crystal	symmetry	case	functional	remark	result	measured
Sc$_{2}$Pb$_{3}$O$_{5}$F$_{2}$	I4/mmm, #139	-	r2SCAN	doubtful	electron effective mass m* 0.43 mₑ	-
VWN2	Pmm2	-	PBE	-	average volume per atom 9.5 A^3/atom	-
Ag$_{3}$Nb	Pm-3m, #221	-	PBE	-	ρ 9.466 g/cc; mean distance to the closest neighbouring atom 2.956 Å; lattice constant a 4.181 Å; avg. NN distance at the Ag site (12 neighbors) 2.956 Å	-
ScTeCl	-	sheet, +3% biaxial strain in its plane	PBE	-	E(ε) − E(0) 10.97 meV per atom; average in-plane stress (tensile positive) 1.285 N/m	-
β′-RuNb	-	uniaxial strain ∥ [110]: -0.5%	PBE	-	computed bandgap energy 0.00 eV	-
table salt	-	-	PBE0	-	computed bandgap energy 7.08 eV	band gap 9.0 eV
GeZr$_{3}$O$_{8}$	Pmm2, #25	-	HSE06@PBE	-	computed minimum vertical band gap 3.798 eV	-
V3Re	P4/mmm	-	rSCAN	-	average volume per atom 13.5 A^3/atom	-
Co$_{7}$Ta	P4/mmm, #123	in the MnCo$_{7}$ lattice	PBEsol	doubtful	mean density of states in a window of roughly ±0.2 eV centred on E$_{F}$ 1.124 states/eV per atom; electron spin polarization in an energy window around E$_{F}$ -32.09 %	-
PtTe2	-	sheet, +1.5% uniaxial strain along a shortest lattice vector	PBE+SOC	-	directional harmonic mean hole mass ⟨1/m$_{h}$*⟩⁻¹ 0.382 mₑ	-
KTO	R-3, #148	-	HSE06@PBE	-	computed minimum vertical band gap 6.590 eV	KTaO3 (Pm-3m): smallest direct gap 4.35 eV (single crystal, spectroscopic ellipsometry)
bcc chromium metal	-	-	PBE	-	average volume per atom 11.6 A^3/atom	volume 11.99 Å³/atom (diffraction)
AgYOS	R3m, #160	-	PBE	doubtful: it includes the strain energy of another functional's geometry	enthalpy of formation -1.71 eV/atom	-
ordered Sb$_{2}$S$_{1.5}$Se$_{1.5}$	-	2D slab	PBE	-	computed bandgap energy 1.00 eV	-
PbSi$_{5}$C$_{3}$Ge$_{3}$	P3m1, #156	-	PET-OMat-S (machine-learned potential)	-	lowest zone-centre optic mode frequency (negative when imaginary) 43.42 1/cm	-
Al4SbPS3	P-6m2	at 2 GPa	PBE	-	volume change -2.765 %	-
AlGaNSb	Pmm2, #25	-	MACE-MPA-0 (machine-learned potential)	doubtful: it relaxed to a cell whose proportions differ from the given one's by over 8%	lowest zone-centre optic mode frequency (negative when imaginary) 86.22 1/cm	-
Ge3SSe2	Immm	-	r2SCAN	-	B$_{0}$ 64 GPa	-
rock salt scandium mononitride	Fm-3m, #225	ε$_{biax}$ = -3% in the (001) plane	PBE	without LO-TO splitting	ω$_{max}$(Γ) 387 1/cm	ScN (Fm-3m): highest zone-centre phonon 340.7 cm⁻¹ (film, spectroscopic ellipsometry)
ordered Ga$_{0.75}$Al$_{0.25}$Sb	Pmm2, #25	-	r2SCAN	-	average volume per atom 29.1 A^3/atom	-
bismuth niobate	Pnna, #52	-	HSE06@PBE	-	computed bandgap energy 4.45 eV	optical gap 3.08 eV (at an unstated temperature, by diffuse reflectance, on a polycrystal)
ordered In$_{0.25}$Ga$_{0.75}$Se	P3m1, #156	-	PBE+D3(BJ)	-	computed bandgap energy 0.62 eV	-
InScGaAlO6	R3	-	SCAN	-	computed bandgap energy 3.70 eV	-
HgPbS$_{2}$	R3m, #160	-	SCAN	-	computed minimum vertical band gap 1.266 eV	-